Calculations on WMo2 (Fmmm) with PBEsol yield a volume per atom of 15 Å³ per atom.
With PBE+D3, we obtain for demicheleite-(Br) (BiSBr) (Pnma) (-3% biaxial strain in the (100) plane) a directionally averaged hole effective mass (harmonic mean) of 1.727 m_0, an E(ε) − E(0) of 10.92 meV per atom and an avg. in-plane stress (+ = tension) of -2.267 GPa.
With MACE-MPA-0 (machine-learned potential), we obtain for LaNbO8TaTi (P2) a lowest zone-centre optic mode frequency (negative when imaginary) of -54.59 cm⁻¹.
Experimentally, AgZn (Pm-3m) has a volume of 15.72 Å³/atom (diffraction). Calculations on the Ag-Zn compound AgZn (R-3m) with PBEsol yield a volume per atom of 15 Å³ per atom.
Calculations on IrNiSi (F-43m) (on the lattice of CoNiSi) with r2SCAN yield a magnetic moment of 0.0 μB per atom.
With Stillinger-Weber (force field), we obtain for Cd6S3SeTe2 (P3m1) ((0001) in-plane biaxial strain of +4.5%, no out-of-plane cell relaxation) an E(ε) − E(0) of 40.64 meV per atom and an avg. in-plane stress (+ = tension) of 4.838 GPa.
With HSE06, we obtain for O8Si3Ti (P3) a calculated E_gap of 6.1 eV.
With PBEsol, we obtain for hafnium zirconium titanium oxide (Hf2ZrTiO8) (Pmm2) an a-axis length of 3.521 Å, a cell length b of 3.523 Å, a cell parameter along the c axis of 10.28 Å, a mass per unit volume of 8.125 g/cm3 and a mean distance to the closest neighbouring atom of 2.021 Å.